DFT results

Compound & Symmetry & Case & Functional & Compression modulus [GPa] & expt. \\
\hline
In$_2$MgS$_4$ & Imma & - & SCAN & 77 & - \\
rock-salt CaSe & Fm-3m & - & DFT-PBE & 48 & bulk modulus = 51 GPa (equation of state) \\
skutterudite Fe$_4$CeP$_{12}$ & - & geometry: r2SCAN & RPA & 196 & bulk modulus = 162 GPa (filled skutterudite, high-pressure X-ray diffraction) \\
GdB6 & Pm-3m & - & DFT (LDA) & 183 & bulk modulus = 190 GPa (single crystal, 298 K, X-ray compression) \\